Within PBEsol, B1 CsCl is found to have a volume of 41.0 Å³/atom. When it is measured, the volume is 43.24 Å³/atom (diffraction). tetragonal zirconium titanium nickel silicide ZrTiNi₂Si₂ [P4̄m2, #115] was studied in PBEsol, where its volume equals 15.0 Å³/atom. orthorhombic Ag-Al compound Ag₂Al [Pmmn, #59] (-0.5% biaxial strain in the (001) plane) was studied in PET-OMat-S (machine-learned potential), where its volume equals 17.1 Å³/atom. Within GFN1-xTB (tight binding), Pb5STe4 [R-3m] is found to have a volume of 28.6 Å³/atom.